DFT (r2SCAN) predicts that monoclinic CoNiBeSi (space group P2$_{1}$, no. 4) has an energy of formation of -0.41 eV per atom. hybrid DFT (HSE06) predicts that hexagonal LaSiO$_{3}$F (space group P-62c, no. 190) has a computed band gap of 7.14 eV. r2SCAN+rVV10 predicts that a (1-10) slab of triclinic Cu$_{4}$SnSiTe$_{6}$ (space group P1, no. 1) has a surface energy of 0.47 J/m². DFT (r2SCAN) predicts that TmTa2Pt15Sn2 (space group P4/mmm) (remark: 4f moments left out) has a net moment of 0.00 μB per atom. DFT (r2SCAN) predicts that the (011) surface of NiIn14Ge6S28 (space group P-1) (remark: perhaps lowered by a distortion) has a surface energy of 0.21 J/m². DFT (r2SCAN) predicts that monoclinic CsNaIn$_{2}$F$_{6}$ (space group Pc, no. 7) has a density of 4.84 g/cm³, an energy above competing phases of 34 meV/atom and a cohesive energy of 3.91 eV/atom. DFT (PBEsol) predicts that hexagonal HfZr$_{3}$SnB$_{2}$N$_{2}$ (space group P6$_{3}$mc, no. 186) has a volume of 13.3 Å³ per atom. DFT (r2SCAN) gives Pd3Au3Zn2Al4 (space group P-3m1) an energy of formation of -0.55 eV per atom. DFT (r2SCAN) predicts that BaMgO2 (space group R-3m) has a net moment of 0.00 μB per atom. In experiments on Co3O4 (Fd-3m), the shear modulus is 83.7 GPa (polycrystal, 295 K, resonant ultrasound spectroscopy) and the Young's modulus is 219 GPa (polycrystal, 295 K, resonant ultrasound spectroscopy). r2SCAN+U+rVV10 gives monoclinic Co$_{3}$O$_{4}$ (tricobalt tetroxide) (space group C2/m, no. 12) a shear modulus of 47 GPa and a Young's modulus of 130 GPa. DFT (r2SCAN) predicts that tetragonal Zr$_{4}$In$_{2}$N (space group I4$_{1}$/amd, no. 141) has a bulk modulus of 123 GPa. r2SCAN+U gives orthorhombic BiFeO$_{4}$ (space group Cmmm, no. 65) a net moment of 0.00 μB per atom. BEEF-vdW against the same mixture relaxed again gives trigonal Pd$_{9}$Zn$_{3}$B (space group P-3m1, no. 164) (compare: mixture) an energy in BEEF-vdW above the mixture of its competing phases of 32 meV per atom. r2SCAN+rVV10 gives orthorhombic Ti$_{6}$PdZn (space group Pmna, no. 53) an energy of formation of -0.24 eV per atom. DFT (r2SCAN) predicts that tetragonal Fe$_{6}$GaSb$_{3}$ (space group P4/mmm, no. 123) has a bulk modulus of 84 GPa. DFT (r2SCAN) predicts that a (31-2) slab of monoclinic W$_{3}$Ni$_{4}$Pd$_{4}$ (space group C2/m, no. 12) (no spin) has a surface energy of 2.33 J/m².